Simulation summary

AuAs2F12 in P-1, O substituting for F (site 5 of 6), 1 in 24; HSE06+D3(BJ); DOS near EF (about ±0.4 eV) 0.093 states/eV per atom
LiZnBO3 in P-1, neutral O vacancy (site 5 of 6), 48-atom cell, from the pure elements; MACE-MPA-0 (machine-learned potential); formation energy E_f 5.49 eV
gallium antimonide in P4₂/mnm, no. 136; HLE17; calculated band gap Eg 0.00 eV [lab value: GaSb (zinc blende, F-43m): band gap = 0.81 eV (0 K, low-temperature photoluminescence)]
K₂AuBr₅ in C2/m, no. 12; vdW-DF-cx (remark: doubtful); average electron effective mass 0.26 m_e
Sr₃SeTeS in C2/m, no. 12; PET-OMAD-S (machine-learned potential); incompressibility 43 GPa
Ba4Ag3Cu in Pmm2, neutral C interstitial, 32-atom cell; DFT-r2SCAN; maximum host-atom displacement 0.563 angstrom
orthorhombic TiNiSi in Pnma; DFT-r2SCAN; volume 13.0 Å³ per atom [lab value: volume = 13.19 Å³/atom (diffraction)]
CaAgZn₄ in F-43m, no. 216, Va(Zn)×, 24-atom cell; DFT (LDA) (remark: doubtful); DOS near EF (about ±0.4 eV) 0.356 states/eV per atom
La3CoBi in R-3m, In substituting for Bi, 1 in 7; DFT (LDA) (remark: doubtful: it includes the strain energy of another functional's geometry); substitutional energy 0.97 eV
CaMg₅P₄ in P-3m1, no. 164; DFT-r2SCAN; harmonic mean of the directional hole effective masses 0.361 m_e
Ba2EuCu6Al3 in C2/m; DFT-PBEsol; mean interatomic distance between barium and its 14 nearest neighbouring atoms 3.461 angstrom; mean interatomic distance between europium and its 14 nearest neighbouring atoms 3.442 angstrom
Ta₂VO₆ in Cm, no. 8; DFT-r2SCAN; heat of formation -2.98 eV atom⁻¹
ordered Cd₀.₅Hg₀.₅S in Pmc2₁, no. 26, (0 1 0)-oriented surface, 14.3 Å film; PBEsol+D3(BJ); calculated band gap Eg 0.75 eV
CuGePSe in R3m, no. 160; OFR2; DOS near EF (about ±0.2 eV) 0.160 states/eV per atom; mean Fermi velocity ⟨vF⟩ 3.878 10⁵ m/s
antifluorite magnesium silicide, (3 1 1)-oriented surface, 5.7 Å film; DFT-HSE06; calculated band gap Eg 0.00 eV [lab value: bulk Mg2Si (Fm-3m): band gap = 0.77 eV (extrapolated to 0 K)]
BaIr4In6 in I-42m; DFT-PBEsol; elastic stiffness coefficient c33 163.8 GPa; elastic stiffness coefficient c44 39.67 GPa; Poisson's ratio (Voigt–Reuss–Hill average) 0.363; polycrystalline longitudinal elastic wave velocity vl 3.785 km/s; transverse acoustic velocity vT in polycrystalline form 1.754 km/s; elastic-constant Debye temperature TD 209.7 K
ordered W₀.₅Mo₀.₅ in Amm2, no. 38, (0 1 0)-oriented surface, 8.9 Å film; EAM (force field); surface energy per unit area 2.38 J/m²
La₂PtAs in Cmcm, no. 63; WC; DOS near EF (about ±0.2 eV) 0.720 states/eV per atom
TiTa₂Ru₆Al₃ in P-3m1, no. 164; DFT-HSE06; DOS near EF (about ±0.4 eV) 0.368 states/eV per atom
FeIr2Pt in I-4m2; DFT-PBEsol; incompressibility 292 GPa
Pb2SeTe in P4/nmm, (110) surface, 9.4 Å film; DFT (LDA) (remark: doubtful: it includes the strain energy of another functional's geometry); surface energy per unit area 0.34 J/m²
TlGe₃SbTe₅ in Cm, no. 8, Se(Te) (site 3 of 5), 1 in 15; SevenNet-l3i5 (machine-learned potential); substitutional energy -0.17 eV
MgScNiCu in F-43m, no. 216; DFT-PBEsol; DOS near EF (about ±0.4 eV) 0.655 states/eV per atom
In in I4/mmm; HISS; calculated band gap Eg 0.00 eV [lab value: band gap = 0 eV (a metal, no gap)]